Compound & Space group & System & Method & Remark & Result & expt. \\
\hline
Mn4N & Pm-3m & - & SevenNet-0 (machine-learned potential) & - & volume 10 Å³/atom & volume 11.57 Å³/atom (diffraction) \\
InB$_2$N$_3$ & Cmc2$_1$, No. 36 & +1.5% biaxial strain in the (100) plane & PET-OMAD-S (machine-learned potential) & - & energy relative to the unstrained cell 7.774 meV/atom; mean in-plane stress, positive in tension 9.598 GPa & - \\
GaAlNAs & R3m, No. 160 & - & rSCAN & - & density of states within about 0.2 eV of the Fermi level 0.113 states/eV per atom & - \\
Ba$_2$FeTaO$_6$ & P4/mmm, No. 123 & - & DFT (PBEsol) & not the ground state & density of states within about 0.2 eV of the Fermi level 0.244 states/eV per atom; spin polarisation near the Fermi level -50.06 %; largest spin moment on one atom 3.298 μB & - \\